First-principles data

Within optB88-vdW, Reuss's bound, as under hydrostatic pressure, BaMnF₄ [Cmc2₁, #36] is found to have an incompressibility of 50 GPa. Within G₀W₀@HSE06, rock-salt YN (at the r2SCAN geometry) is found to have a calculated smallest direct band-gap energy Eg,dir of 1.89 eV. When it is measured, the smallest direct gap is 1.45 eV (powder, optical absorption edge). Within r2SCAN, Na₂MnGe₂Se₆ [I4/mcm, #140] is found to have a m_spin(Mn) of 4.32 μ_B. ω-WB₂ was studied in r2SCAN+D3, where its heat of formation equals -0.35 eV per atom. alunite (KAl₃(SO₄)₂(OH)₆) was studied in r2SCAN+D4, Reuss's bound, as under hydrostatic pressure, where its incompressibility equals 61 GPa. NbBr₅ [P-1, #2] was studied in HSE06, where its calculated bandgap equals 2.71 eV. In the lab, NbBr5 (phase not stated) shows a band gap of 2.0 eV. Within LDA, KVO₃ [Pbcm, #57] is found to have an electronic dielectric constant of 3.56. Sb₂O₅ [C2/c, #15] was studied in r2SCAN0, where its calculated bandgap equals 3.83 eV. When Sb2O5 (phase not stated) is measured, the band gap is 3.0 eV (anodic passive film on the metal). Within PBE, CsLaP₄O₁₂ [P2₁, #4] is found to have a lattice parameter a of 7.328 Å, a lattice constant b of 9.431 Å, a c lattice constant of 8.982 Å and a β of 99.45 deg. Within LDA, CeRu4P12 [Im-3] is found to have a lattice parameter a of 7.969 Å. Experiment gives it a = 8.038 Å (filled skutterudite). Within BLYP, cubic perovskite RbCaF₃ is found to have an incompressibility of 46 GPa. As measured, RbCaF3 (Pm-3m) has a bulk modulus of 50.33 GPa (cubic perovskite, 298 K, adiabatic, from single-crystal elastic constants, ultrasonic pulse). DyCuGe [P63mc] was studied in optB86b-vdW, where its mean atomic volume equals 18.5 Å³/atom. Within HSE06+D3, antifluorite K₂O is found to have a lattice parameter a of 6.238 Å. Measurements on it find a = 6.436 Å (anti-fluorite, 298 K). Within HSEsol, KPb₂Cl₅ [P2₁/c, #14] (remark: it relaxed far from the starting structure) is found to have an incompressibility of 25 GPa. In4Se3 [Pnnm] was studied in HSE06, where its lattice parameter a equals 12.476 Å, its lattice constant b equals 15.791 Å and its c lattice constant equals 4.102 Å. Experimentally, it has a = 15.297, b = 12.308, c = 4.081 Å (orthorhombic layered, X-ray diffraction, on the paper's own axes). Cs₂Ag₂TiS₄ [P4₂/mcm, #132] was studied in MS2, where its calculated smallest direct band-gap energy Eg,dir equals 2.07 eV. diopside (CaMgSi₂O₆) [C2/c, #15] was studied in BLYP, where its incompressibility equals 90 GPa. Experiment gives it a bulk modulus of 104.1 GPa (monoclinic clinopyroxene, single crystal, 300 K, single-crystal XRD in diamond anvil cell). Within RPBE, cubic perovskite CsCaCl₃ is found to have a heat of formation of -2.26 eV per atom. Within PBEsol, CeVO4 [I41/amd] is found to have a heat of formation of -3.00 eV per atom. Within HSE06+D3, calcite-type FeBO₃ (remark: D3 may have made this false) is found to have a mean atomic volume of 8.8 Å³/atom. Experimentally, it has a volume of 8.95 Å³/atom (diffraction). L12 PdAu₃ [Pm-3m, #221] was studied in PET-MAD (a learned potential that was trained on r2SCAN), at its own relaxed structure and not DFT's, where its mean atomic volume equals 17.1 Å³/atom. Within r2SCANh, rhombohedral CrBr₃ is found to have a heat of formation of -1.16 eV per atom. Experiment gives CrBr3 (R-3) a formation enthalpy of -432.6 kJ/mol (298.15 K). Gd2CuO4 [I4/mmm] was studied in r2SCAN+D3, where its m_spin(Gd) equals 6.84 μ_B and its m_spin(Cu) equals 0.48 μ_B. Ca₄GdO(BO₃)₃ [Cm, #8] was studied in rev-vdW-DF2, where its aggregate shear modulus equals 41.8 GPa, its polycrystalline elastic modulus E equals 111 GPa, its effective isotropic Poisson ratio equals 0.321, its single-crystal elastic constant C11 equals 166 GPa, its single-crystal elastic constant C12 equals 66.0 GPa and its single-crystal elastic constant C13 equals 81.8 GPa. Within PBEsol, Reuss's bound at 300 K, on the crystal relaxed again in that, rhombohedral perovskite PrAlO₃ is found to have an incompressibility of 190 GPa. Within HSEsol, MgTa2O6 [P42/mnm] is found to have a mean atomic volume of 11.2 Å³/atom. Experimentally, it has a volume of 11.38 Å³/atom (diffraction). Within r2SCAN, matlockite-type SrClF [P4/nmm, #129] is found to have a lattice parameter a of 4.122 Å and a c lattice constant of 6.982 Å. Experiment gives it a = 4.126, c = 6.958 Å. ReB₄ [P6₃/mmc, #194] was studied in PET-OMAD, Reuss's bound at 300 K, on a structure that the potential relaxed and DFT didn't, where its incompressibility equals 257 GPa. cubic CrN was studied in vdW-DF-cx (remark: in the listed cell's axes, as a mean over any domains of the calculated Pmmn structure), where its single-crystal elastic constant C11 equals 591 GPa, its single-crystal elastic constant C12 equals 110 GPa, its single-crystal elastic constant C13 equals 110 GPa, its single-crystal elastic constant C33 equals 591 GPa, its single-crystal elastic constant C44 equals 119 GPa and its single-crystal elastic constant C66 equals 119 GPa. Experimentally, CrN (Fm-3m) has a C11 of 540 GPa (film, X-ray diffraction strain analysis of a polycrystalline coating). Ba₃Gd₂P₄S₁₆ [Pbcn, #60] was studied in r2SCANh, where its mean atomic volume equals 25.6 Å³/atom. In the lab, it shows a volume of 24.87 Å³/atom (293 K, diffraction). Within revPBE, Sr₃Cr₂O₈ [R-3m, #166] is found to have a heat of formation of -2.37 eV per atom. Within DD-r2SCANH with spin-orbit coupling, Nb₃Se₅Cl₇ [P2₁/m, #11] (r2SCAN+rVV10 optimized structure) is found to have a calculated smallest direct band-gap energy Eg,dir of 2.57 eV. When Nb3Se5Cl7 (P21/m) is measured, the band gap is 1.49 eV (monoclinic, 300 K).